* Zn3S2Se (Cmc2_1): Stillinger-Weber (force field) atomic volume 21.0 Å3/atom
* Hf2TiSnTe6S2 (P2/m): rev-vdW-DF2 atomic volume 28.7 Å3/atom
* Ca3Nb3Ir6Al2Zn (F222): MACE-MPA-0 (machine-learned potential) atomic volume 19.5 Å3/atom
* Cd3HgSn2Si2P8 (C2): SG4 atomic volume 22.9 Å3/atom
* Na2O (disodium oxide) (P4_2/mnm): PBEsol atomic volume 16.5 Å3/atom; vs experimental value: Na2O (Fm-3m): volume 14.25 Å³/atom (diffraction)
* Hf4Al2S (P-1): r²SCAN atomic volume 19.1 Å3/atom
* SrMgAu5 (I-4m2): PBEsol atomic volume 19.6 Å3/atom
* CaNiIn4 (Cmcm): r2SCAN+rVV10 atomic volume 22.0 Å3/atom; vs experimental value: volume 22.13 Å³/atom (diffraction)
* PbBi2Te2Se2 (P2/m): GFN1-xTB (tight binding) atomic volume 27.9 Å3/atom
* Ba2SrMnS6 (Fm-3m): PBEsol atomic volume 24.9 Å3/atom
* Ag3AuAl4O8 (Imm2): SevenNet-l3i5 (machine-learned potential) atomic volume 11.5 Å3/atom
* Pb5HgTe6 (C2/m): PBEsol atomic volume 32.4 Å3/atom
* WCl4 (tungsten tetrachloride) (C2/m): r2SCAN+D3(BJ) atomic volume 23.1 Å3/atom
* ordered Cs0.5Rb0.5NaCuP (Pm): r²SCAN atomic volume 27.5 Å3/atom
* Te2Se (P63mc): r2SCAN+D3(BJ) atomic volume 30.4 Å3/atom
* Sc2Pb3Ge (Pm): r²SCAN atomic volume 24.1 Å3/atom